Computed values

BGaAlSb$_3$ (space group P3m1, No. 156), (11-20) surface, 8.3 Å thin film
functional: DFT (PBEsol)
E$_{surf}$: 0.50 J m⁻²

boron nitride (space group P-6m2, No. 187), free-standing 2D crystal, 3 monolayers
functional: DFT-LDA
computed band gap E$_g$: 4.25 eV
experiment: BN (P-6m2): optical gap 6.15 eV (nanostructure, 1 layer, 4 K, deep-UV reflectance contrast)

molybdenum sulfide selenide (space group Pm, No. 6)
functional: GFN1-xTB (tight binding)
remark: doubtful: it relaxed to a cell whose proportions differ from the given one's by over 8%
V/N: 18.9 Å³/atom

TiMoS$_4$ (space group P-6m2, No. 187), antimony atom occupying a titanium lattice site, site fraction 1/4
functional: GFN1-xTB (tight binding)
remark: doubtful: it relaxed to a cell whose proportions differ from the given one's by over 8%
density of electronic states g(E) within roughly 0.4 eV on either side of the Fermi level: 0.313 states/eV per atom

SrZnAlSi$_2$ (space group P3m1, No. 156), (11-20) surface, 6.2 Å thin film
functional: DFT (PBE)
avg. NN distance r$_{NN}$: 2.559 Å
height difference between the highest and lowest nuclei in the film: 4.763 Å
shortest interatomic contact: 2.401 Å

ordered Cd$_{0.25}$Zn$_{0.75}$S, film, in (11-20) orientation,, thickness: approx. 8 Å, indexing: ordered cell, substitution: Se for outermost S
functional: DFT (r2SCAN)
computed band gap E$_g$: 2.74 eV

iron oxychloride (space group Pmmn, No. 59), free-standing 2D crystal, 1L
functional: rev-vdW-DF2
magnetic moment: 1.32 μB/atom

InGa$_2$As$_3$ (space group Imm2, No. 44), (010) surface, 18.7 Å thin film
functional: DFT (r2SCAN)
electron affinity χ: 4.19 eV

IrCoGeSi (space group P21)
functional: DFT (PBEsol)
density of electronic states g(E) within roughly 0.4 eV on either side of the Fermi level: 0.443 states/eV per atom

CoCuFe4O8 (space group F-43m)
functional: PBE+U
computed band gap E$_g$: 0.00 eV

CoNi$_2$Si$_6$ (space group P-3m1, No. 164)
functional: DFT (PBEsol)
density of electronic states g(E) within roughly 0.2 eV on either side of the Fermi level: 0.175 states/eV per atom

HfSnS$_4$ (space group Imma, No. 74), (110) surface, 5.1 Å thin film
functional: DFT (PBEsol)
ionization potential (IP): 5.99 eV

InAlO3 (space group R3c), (11-20) surface, 10.3 Å film
functional: DFT (PBEsol)
computed lowest direct band-gap energy E$_{dir}$: 1.870 eV

NbW$_2$Mo$_2$ (space group Cm, No. 8), (010) surface, 6.8 Å thin film
functional: DFT (r2SCAN)
computed band gap E$_g$: 0.00 eV

rhombohedral Al4C3 (space group R-3m), (11-20) surface, 5.0 Å film
functional: PET-OMAD-S (machine-learned potential)
E$_{surf}$: 2.07 J m⁻²

zinc chloride (space group I-42d, No. 122), (110) surface, 8.3 Å thin film
functional: AM05
electron affinity χ: 3.65 eV

HfSeTe (space group P3m1, No. 156), free-standing 2D crystal, 1L
functional: optB86b-vdW
density of electronic states g(E) within roughly 0.2 eV on either side of the Fermi level: 0.205 states/eV per atom

MoRu (space group P-6m2, No. 187), (11-20) surface, 8.2 Å thin film
functional: DFT (PBE)
electron work function: 4.25 eV

ordered Hf$_{0.5}$Zr$_{0.5}$SeTe (space group Pm, No. 6), free-standing 2D crystal, 2 monolayers
functional: PBE+D3(BJ)
avg. NN distance r$_{NN}$: 2.736 Å
thickness between the outermost atoms: 9.774 Å
mean interlayer distance: 6.374 Å

β-lithium phosphate, silicon atom occupying a phosphorus lattice site, site fraction 1/4
functional: DFT (PBE)
total magnetic moment per cell: 1 μ_B
largest local magnetic moment (spin contribution): 0.186 μ_B

ordered Hf$_{0.5}$Ti$_{0.5}$O$_2$ (space group C2/m, No. 12), (100) surface, 12.2 Å thin film
functional: PBE+U
remark: doubtful: it includes the strain energy of another functional's geometry
E$_{surf}$: 1.56 J m⁻²

WC-type niobium nitride (space group P-6m2, No. 187), (11-20) surface, 10.4 Å thin film
functional: DFT (r2SCAN)
electron work function: 4.13 eV
experiment: NbN (phase not stated): work function 3.92 eV

wurtzite aluminum nitride (space group P6$_3$mc, No. 186), neutral nitrogen self-interstitial, 48 atoms/cell
functional: DFT (PBE)
maximum displacement of a host atom from its unrelaxed position: 0.595 Å

Ni6In2BiSb (space group Pmm2)
functional: DFT (PBEsol)
a-axis lattice constant: 4.159 Å
b-axis length: 5.128 Å
cell parameter along the c axis: 7.303 Å

3R-tantalum diselenide, free-standing 2D crystal, 2 monolayers
functional: PBE+D3(BJ)
density of electronic states g(E) within roughly 0.2 eV on either side of the Fermi level: 0.787 states/eV per atom

tetradymite-type Bi$_2$Se$_2$Te, free-standing 2D crystal, 2 monolayers
functional: PBE+D3(BJ)
ionization potential (IP): 5.51 eV

rucklidgeite (PbBi2Te4) (space group R-3m), neutral Pb-on-Te antisite (3-fold site), 28-atom cell, from the pure elements
functional: PET-OMAD-S (machine-learned potential)
remark: doubtful: it includes the strain energy of another functional's geometry
E$_f$: 1.02 eV

α-lead fluoride
functional: HSE06@PBE
computed lowest direct band-gap energy E$_{dir}$: 5.770 eV
experiment: PbF2 (CaF2 type, Fm-3m): band gap 5.0 eV (approximate)

2H-tungsten diselenide, neutral tungsten-on-selenium antisite defect, +0.5% biaxial (0001) strain, 24-atom supercell, W-rich conditions
functional: PET-OMat-S (machine-learned potential)
remark: doubtful: it includes the strain energy of another functional's geometry
E$_f$: 4.44 eV

monoclinic sodium nickel oxide, (100) surface, 7.5 Å thin film
functional: DFT (PBEsol)
remark: doubtful: the cells may differ in a second way, such as a distortion that only some of them made, so their differences needn't come from the stated change
electron work function: 5.77 eV

Ge$_2$SbGaSe$_5$ (space group P3m1, No. 156)
functional: rVV10
theoretical density: 5.477 g cm⁻³
avg. NN distance r$_{NN}$: 2.777 Å
a-axis lattice constant: 4.005 Å
cell parameter along the c axis: 15.97 Å
mean separation ⟨d⟩ between selenium and its 3 closest neighbors: 2.784 Å

zinc-blende SiGe (space group F-43m)
functional: DFT (PBEsol)
speed of sound (longitudinal, polycrystalline): 6.266 km/s
aggregate shear-wave velocity V$_S$: 3.792 km/s
θ$_D$^el: 445.8 K